Simulation summary

* trigonal WV2 [#164], (10-10) facet, film 14.7 angstroms in thickness: HSEsol calculated band-gap energy 0.00 eV
* trigonal BiMnCsCl6 [#149], neutral chlorine interstitial, calculated in a cell of 27 atoms: DFT (r2SCAN) M_tot per cell 14 μB, largest single-site spin moment (m_max) 4.560 μB
* tetragonal AlPt7Ge2 [#139], (100) facet, film 7.9 angstroms in thickness: N12 N(E) within ~0.2 eV of EF 0.562 states/eV per atom
* tetragonal In4AsSb3 [#121], neutral arsenic antisite on the antimony site (site 1 of 2), 32-atom host supercell, chemical potentials taken from the elemental phases: DFT (PBEsol) E_form -0.10 eV
* Pb2SeTe [Pmmn], (100) surface, 13.3 Å film: DFT (PBEsol) calculated band-gap energy 0.56 eV; vs observed: bulk PbSe0.5Te0.5 (alloy, Fm-3m): band gap 0.3 eV (300 K, optical gap)
* thortveitite (scandium pyrosilicate), sodium atom occupying a scandium lattice site, 1 out of 6: MS0 (remark: doubtful: it includes the strain energy of another functional's geometry) energy of substitution 9.17 eV
* Rb2VF2Cl4 [C2/m]: DFT (PBEsol) frequency of the lowest Γ-point optical mode (negative values denote imaginary frequencies) 26.95 cm^-1
* monoclinic SnKFBr2 [#11], nanosheet, 1-layer slab: r2SCAN+D3(BJ) valence band maximum below the vacuum level 6.14 eV